[GGA-PBE] InGa2Al3N6 in Cm, neutral Ga vacancy (site 2 of 2), 36-atom cell: net spin moment of the cell = 3.001 μB, largest spin moment on one atom = 0.407 μB
[r²SCAN] GaO3Sc in C2/m, monoclinic, (100)-oriented surface, 12.7 Å film (remark: doubtful: it includes the strain energy of another functional's geometry): surface energy = 0.69 J/m2
[GGA-PBEsol] Al4NAs2Sb in Pmm2: density of states within about 0.4 eV of the Fermi level = 0.091 states/eV per atom
[GGA-PBEsol] HfN5NbTi3 in Imm2, orthorhombic: density of states within about 0.4 eV of the Fermi level = 0.420 states/eV per atom
[rev-vdW-DF2] HfNTi in Cmmm, orthorhombic, (010)-oriented surface, 7.5 Å film: work function = 3.68 eV
[GGA-PBEsol] niobium (Nb), (110)-oriented surface, 14.0 Å film: work function = 4.61 eV [lab value: work function = 4.96 eV (single crystal, (110) face, Kelvin probe force spectroscopy)]
[GGA-PBE] Si6VW2 in Immm, orthorhombic, (010)-oriented surface, 7.8 Å film (remark: doubtful: it includes the strain energy of another functional's geometry): surface energy = 2.40 J/m2
[GGA-PBEsol] HfSi4Ti in F222, orthorhombic, neutral Si_Ti, 36-atom cell: mean outward shift of the defect site's first shell of neighbours = 0.080 Å, largest shift of a host atom = 0.117 Å
[GGA-PBEsol] In2SbAs in P-4m2: density = 5.638 g/cm³, mean distance to the nearest neighbour = 2.703 Å, mean distance from As to its 4 nearest neighbours = 2.672 Å, mean distance from Sb to its 4 nearest neighbours = 2.794 Å
[rev-vdW-DF2] NbTi in Cmmm, (100) surface, 9.7 Å film (remark: doubtful: it includes the strain energy of another functional's geometry): surface energy = 2.17 J/m2
[HSE06@PBE] β-lutetium pyrosilicate, (110)-oriented surface, 15.9 Å film: calculated band gap = 5.90 eV [lab value: bulk Lu2Si2O7 (C2/m): optical gap = 7.15 eV (10 K, exciton peak in synchrotron VUV luminescence excitation)]
[GGA-PBEsol] InN4Sc3 in R-3m, rhombohedral, S_N (next to 3 In and 3 Sc), 1 in 16: substitution energy = 1.22 eV